Calculations on a Zn atom (bonded to 5 O; 2.57 Å from the defect) at interstitial H (charge +1; as a hydroxyl; nearest metals In at 2.5 Å, In at 2.5 Å, Zn at 2.6 Å, In at 2.7 Å and In at 2.7 Å) in InGaZnO4 (amorphous, low density, 4.75 g/cm³) with LAK on r²SCAN geometries (remark: such values missed their lab check; a learned potential made the glass) yield a ⁶⁷Zn quadrupolar coupling constant C_Q of 21.9 MHz.

With transition-state theory on r²SCAN+rVV10, we obtain for bis(ethylcyclopentadienyl)ruthenium adsorbed on a full inhibitor layer of HCOOH (bound by HCOOH + OH* → CHO2* + H2O; 1.4 per nm²), less one molecule per cell, on methylated amorphous SiO2 (a model of SiOCH), with 2.8 Si-CH3 and 1.4 OH per nm² (1.45 nm² cell, gas at 10 Pa) (remark: not checked against measurements; one patch of a glass that a learned potential made; the slab may have a lower form; with estimated vibrations) a log10(equilibrium coverage) of the molecularly adsorbed species at 250 °C, as a fraction of sites and with reactions neglected of -8.8.

With r²SCAN+rVV10, we obtain for the removal of one surface atom as SiO(g) on Si0.5Ge0.5(100)-(2×1), with one H on each dimer atom, after adsorbing 0.8 O per nm² (1.23 nm² cell) (remark: not checked against measurements; a rebuilt layer, which a real surface needn't reach; an upper bound; one random arrangement of the alloy) a ΔE_removal at the most favorable site found, with any ligands drawn from the surface of 4.85 eV.

Calculations on the ligand transfer O* + SOCl2 → O-SOCl* + Cl*, which hands Cl to a top Hf atom (originally bonded to 6 O) on clean (-111)-oriented slab of monoclinic HfO2 (1.31 nm² surface cell) with HSE06-D3(BJ)//r²SCAN+rVV10 (remark: not checked against measurements) yield an adsorption energy of the reactant in the initial state, negative when bound of -1.35 eV.

Calculations on zinc on a ruthenium site at a coherent twin boundary (CTB) on (10-11) in hexagonal Ru (P6_3/mmc, #194) with PBEsol on r²SCAN geometries (remark: not checked against measurements) yield a ΔE_seg (smaller-volume site in the fault plane, negative = segregation favored) of -0.419 eV.

With HSE06 on r²SCAN geometries, we obtain for heavily doped Si (Fd-3m) with Bi substituting for 1.85% of the host atoms (9.2×10²⁰ cm⁻³) (periodic dopants in the neutral charge state, lattice vectors of the r2SCAN-relaxed undoped host, spin-orbit effects omitted) (remark: not checked against measurements) a dopant-induced VB edge shift (host-core reference) of -0.016 eV, an unfolded weight at the valence band edge Ev of 98 %, a bismuth character of the valence band edge of 4.9 %, a doping-induced conduction band edge shift (aligned at the host cores) of -0.106 eV, a fraction of spectral weight preserved at the conduction band edge of 93 % and a projection of the CBM state onto Bi of 5.5 %.

Calculations on a vacancy–chlorine defect pair (V_O–Cl_O) in α-Al2O3 (most stable geometry for each charge state) with HSE06 hybrid DFT (remark: the pair may not be bound; the supercell may bias an open shell's anisotropy; its two charges lie on unlike sites or axes; not checked against measurements) yield a thermodynamic transition level ε(+2/+1) relative to the valence band maximum at a hydrostatic volumetric strain of -1.5% of 3.472 eV, a thermodynamic transition level ε(+2/+1) relative to the valence band maximum at a hydrostatic volumetric strain of +1.5% of 3.621 eV, a Fermi level above EV at which the stable charge state changes between +2 and +1, with -2% biaxial strain in the (001) plane of 3.315 eV, a Fermi level above EV at which the stable charge state changes between +2 and +1, with +2% biaxial strain in the (001) plane of 3.573 eV, a CTL (+2/+1) from the valence band edge at -1% strain, [100] uniaxial loading, most favourable orientation of 3.507 eV and a CTL (+2/+1) from the valence band edge at +1% strain, [100] uniaxial loading, most favourable orientation of 3.586 eV.

Calculations on carbon at an interstitial site (C_i) in diamond cubic Si (Fd-3m, #227) (charge -1, spin 1/2, about Cs symmetry, nucleus: Si with 4 Si at 2.37 to 2.44 Å, 3.36 Å from the atom with the most spin) with HSE06 hybrid DFT yield a spin density integrated over the atom's Voronoi cell of 0.040 electrons, a spin-up minus spin-down s occupation in the atom's PAW sphere of 0.006 electrons, an atomic p spin population ρp (PAW sphere) of -0.002 electrons and a Nd↑ − Nd↓ in the atom's PAW sphere of 0.005 electrons.

Calculations on perovskite SrTiO3 with 1 La for Sr and 1 Al for Ti in 8 formula units (one quasi-random cell, stress-free, space group P1, pseudocubic axes a ≤ b ≤ c) with DFT (PBEsol) (remark: not checked against measurements; omits the quantum motion that keeps real SrTiO3 non-polar; includes local shifts around the defects) yield an average polar displacement of Ti along a of 0.002 angstrom, a mean polar displacement Δ_Ti along b of 0.015 angstrom and an average polar displacement of Ti along c of 0.019 angstrom.

Experimentally, Nb2CS (P63/mmc) has a = 3.279, c = 11.49 Å (293 K, powder XRD). With r2SCAN meta-GGA, we obtain for Nb2CS MAX phase (P63/mmc) a cell parameter a of 3.326 angstrom and a unit cell dimension c of 11.536 angstrom.

With RPBE//r²SCAN+rVV10, we obtain for the reaction Cu* + NbF5(g) → [1 Nb in Cu's place, with 3 F adsorbed]* + CuF2(g) at a top Cu atom (originally bonded to 3 O) on bare CuO(111) (1.39 nm² cell) (remark: not checked against measurements; its electronic state is in doubt; r2SCAN+rVV10 distorts this crystal's cell) a conversion-step reaction energy (negative = exothermic) of 2.22 eV.

Calculations on antimony-doped tetragonal ZrO2 (space group P42/nmc) with Sb on 12.5% of its cation sites and compensating vacancies on 3.12% of its O sites (zero external stress, random alloy modelled by one Zr28Sb4O62 SQS) with DFT-LDA (remark: the same calculation in r2SCAN+rVV10 missed its lab check; the tetragonal cell is distorted, and is tetragonal only on average) yield an energy relative to the polar orthorhombic Pca2_1 phase of -38.6 meV per formula unit.

With rev-vdW-DF2, we obtain for the reaction TiCl2* + H* → TiCl* + HCl* on Si/Ti-terminated C54-TiSi2(131) (axes a < b < c) (remark: freeing the products takes more than this barrier; the saddle is mainly another motion than the bond's breaking; a reactant or product has no intact minimum) a Ti–Cl distance in the transition state, breaking bond of 3.90 angstrom, a d(Cl–H) at the transition state for the incipient bond of 1.35 angstrom, an abs(ν_imag) at the TS, rigid slab of 220 cm^-1, a q_ads(TS), net Bader charge of 0.16 e and a ZPE(TS) − ZPE(reactant state) of -0.04 eV.

Calculations on CH3OH* dissociation to CH2OH* and H* on the Mo(110) surface at a Cp precoverage of 2.3 nm⁻² (surface cell area 1.75 nm²) with optB88-vdW//rev-vdW-DF2 (remark: the same calculation in rev-vdW-DF2 missed its lab check on clean surfaces' barriers; any barrier to entering the layer is left out) yield an apparent activation barrier, referenced to the gas-phase reactant of 0.04 eV.